Computed values

Crystal  Space group  System  Theory  Remark  Result  observed
HfCe₂O₆  Immm  -  PBEsol  -  V/N 12 Å³ per atom  -
WTeMo₂O₁₂  I4mm  biaxial ε∥ = +3%, (001) plane  GLLB-SC  -  computed direct gap Eg,dir 1.707 eV  -
WSe₂  R3m  constrained to the WS₂ lattice  rVV10  -  K0 116 GPa  unstrained WSe2 (P63/mmc): bulk modulus 72 GPa
ordered SnS₀.₅Se₀.₅  Cm  -  HSE06  -  computed band gap Eg 1.0 eV  -
defect chalcopyrite Ga₂HgSe₄  I4̄  under uniaxial strain of -0.75% in the [001] direction  PBEsol  -  ⟨ε⊥⟩ 0.307 %  -
beta-Si₃N₄  P6₃/m  biaxial ε∥ = +2%, (0001) plane  PET-OMat-S+D3(BJ) (machine-learned potential)  -  V/N 11 Å³ per atom  unstrained Si3N4 (P63/m): volume 10.39 Å³/atom (150 K, diffraction)
Lu2ScAlO6  P-6m2  -  PBEsol  -  formation energy from the elements -3.4 eV per atom  -
Cu3PS4  Pm  -0.8% biaxial strain in the (001) plane  PBEsol  doubtful  direction-averaged in-plane stress σip (positive for tension) -1.441 GPa  -
Sn2Cd2Se3Te  Pmmm  +1.5% biaxial strain in the (001) plane  PBE  -  DOS near EF (about ±0.2 eV) 0.193 states/eV per atom; strain energy Es 2.968 meV per atom; direction-averaged in-plane stress σip (positive for tension) 1.199 GPa  -
Al₂B₂N₂AsP  P6̄m2  -  MACE-MPA-0+D3(BJ) (machine-learned potential)  doubtful: it relaxed to a cell whose proportions differ from the given one's by over 8%  lowest Γ-point phonon frequency excluding acoustic modes (imaginary reported as negative) -108.7 cm⁻¹  -
CuTi  P4/nmm  biaxial ε∥ = -4.5%, (001) plane  WC  -  DOS near EF (about ±0.2 eV) 0.547 states/eV per atom; Fermi-surface average of vF 4.417 10⁵ m/s  -
2H-Si₀.₅Ge₀.₅  -  biaxial ε∥ = +3%, (0001) plane  PET-OMAD-S (machine-learned potential)  -  V/N 22 Å³ per atom  -
PtTe2  P-3m1  -0.5% biaxial strain in the (10-10) plane  PBEsol  -  lowest Γ-point phonon frequency excluding acoustic modes (imaginary reported as negative) 107.4 cm⁻¹  -
SnSiTe  P4/nmm  biaxial ε∥ = +1.6%, (001) plane  r²SCAN+rVV10  -  DOS near EF (about ±0.2 eV) 0.379 states/eV per atom; direction-averaged in-plane stress σip (positive for tension) 2.020 GPa  -
Mo2SSe3  P2/m  +1.5% shear strain between [010] and [001]  HSE06@PBE  -  computed direct gap Eg,dir 1.671 eV  -
LuTlSSe  R3m  -  revPBE  -  electron band mass 0.97 m_e  -
HfN  F4̄3m  -  WC  -  DOS near EF (about ±0.2 eV) 0.316 states/eV per atom  -
BiAuSr  P6₃/mmc  biaxial ε∥ = -0.5%, (101̄0) plane  PBE  -  strain energy Es 0.382 meV per atom; direction-averaged in-plane stress σip (positive for tension) -0.343 GPa  -
ordered W₀.₅Mo₀.₅N  Pmm2  -  PET-OMat-S (machine-learned potential)  -  lowest Γ-point phonon frequency excluding acoustic modes (imaginary reported as negative) 124.0 cm⁻¹  -
ordered ZnS₀.₅Se₀.₅  P3m1  -  HSE06@PBE  -  computed direct gap Eg,dir 2.554 eV  -
SnTiPbBaO₆  F4̄3m  under uniaxial strain of -1.2% in the [001] direction  PBE  -  theoretical density 7.492 g/cm3; average nearest-neighbor distance 2.166 Å; min. O–1NN distance 1.960 Å; longest O bond length in the first coordination shell 2.094 Å; ⟨ε⊥⟩ 0.337 %  -
Cd₂Cs₂Cl₃I₃  P4̄m2  -  PBE  -  lowest Γ-point phonon frequency excluding acoustic modes (imaginary reported as negative) -71.12 cm⁻¹  -
ZrGeO₄  P4̄2₁m  -  SevenNet-l3i5 (machine-learned potential)  -  V/N 12 Å³ per atom  ZrGeO4 (I41/a): volume 10.41 Å³/atom (diffraction)
MoW₂Si₆  C222  biaxial ε∥ = +2.4%, (100) plane  HSE03  -  computed direct gap Eg,dir 0.872 eV  -